| crystal | symmetry | case | functional | remark | computed minimum direct band gap [eV] | observed |
|---|---|---|---|---|---|---|
| InGa3Al2N6 | Cm | +2% biaxial strain in the (001) plane | B3LYP+D3(BJ) | - | 3.203 | - |
| GeZr3O8 | I4/mmm | - | HSE06 | doubtful: the step to a band edge, which was taken from another method's bands, may not hold here | 1.147 | - |
| Zn2SnGeO6 | R3 | - | HSE06@PBE | - | 2.881 | - |
| CuAu-ordered Ga2AsP | - | +3% biaxial strain in the (001) plane, other dimensions held | PBE0@PBE | - | 1.623 | GaP0.5As0.5 (alloy, F-43m): smallest direct gap = 2.04 eV (polycrystal, 1e+17 carriers per cm³, 300 K, electroreflectance) |
| PbHgSe2 | R3m | - | GW (G0W0@PBE) | - | 1.018 | - |
| YScGaN3 | P3m1 | - | HSE03 | - | 2.718 | - |
| CsAlO2 | Fd-3m | - | HSE06@PBE | - | 5.952 | - |
| In3GaSe3S | P3m1 | -1.5% biaxial strain in the (0001) plane | HSE06@PBE | - | 1.426 | - |
| SiGe | Pmma | +5.4% shear strain between [010] and [100] | mBJ | - | 1.095 | - |
| InAlGa2S6 | Cm | - | HSE06@PBE | - | 2.631 | - |
| ScInN2 | R-3m | +3% uniaxial strain along [0001], other dimensions held | optB88-vdW | - | 1.948 | - |
| hexagonal GaN | - | -0.5% uniaxial strain along [0001] | PBEsol | - | 1.938 | unstrained GaN (2H, P63mc): band gap = 3.44 eV (direct) |
| CdPbSeTe | Pmm2 | - | PBE | - | 1.329 | - |
| InAlPAs | Pmm2 | - | GW (G0W0@PBE) | - | 1.836 | - |
| LaLuAl2O6 | P-3m1 | - | HSE06@PBE | - | 5.310 | - |
| InGaN2 | P-4m2 | - | HSE06@PBE | - | 1.150 | In0.5Ga0.5N (alloy, wurtzite, P63mc): band gap = 1.75 eV (film, 295 K, optical absorption) |
| PtPdSe2S2 | - | sheet, -0.8% biaxial strain in its plane | HSE06 | - | 2.350 | - |
| SnGeSi2O8 | Pm | at 5 GPa | GW (G0W0@PBE) | - | 4.369 | - |
| Zn3HgSTe3 | Pmm2 | - | r²SCAN+SOC | - | 0.819 | - |
| ilmenite-type LiNbO3 | R-3 | - | PBEsol | - | 3.975 | LiNbO3 (R3c): smallest direct gap = 4.12 eV (optical absorption) |
| Si3GeO8 | C2 | - | HSE06@PBE | - | 6.738 | - |
| GaAlAs2 | Cm | -1.6% biaxial strain in the (100) plane | PBEsol | - | 0.963 | - |
| zinc blende AlAs | - | at 1 GPa | GW (G0W0@PBE) | - | 2.818 | AlAs (zincblende, F-43m) at ambient pressure: smallest direct gap = 3.14 eV (300 K, transmission) |
| InGaB2N4 | P3m1 | - | PBEsol | - | 0.595 | - |